TiGeO4 (P2_1/c) / r²SCAN / theoretical E_gap 1.94 eV
Ca2O(OH)2 (P-3m1) / HSE06 / theoretical E_gap 5.65 eV
Li3AgTe2 (Ia-3) / HSE06 / theoretical E_gap 2.64 eV
Ir3Pt (R-3m) / r²SCAN / theoretical E_gap 0.00 eV
BaCaAs (I4/mmm) / r2SCAN+rVV10 / theoretical E_gap 0.00 eV
LaFeSi (P4/nmm) / r²SCAN / theoretical E_gap 0.00 eV
CsInI2 (R-3m) / HSE06 / theoretical E_gap 3.09 eV
tetragonal ZrOS (P4/nmm) / r2SCAN+D4 / theoretical E_gap 1.17 eV
Al3AsSe3 (Cm) / HSE06+D3 / theoretical E_gap 1.92 eV
Rb4PtBi2 (C2/m) / HSE06 / theoretical E_gap 0.05 eV
Pb2(BF4)F3 (Cm) / HSE06+D3 / theoretical E_gap 6.69 eV
BiSCl (P-3m1) / r2SCAN+rVV10 / theoretical E_gap 1.52 eV; vs experimental value: BiSCl (Pnma): band gap = 1.9 eV (powder)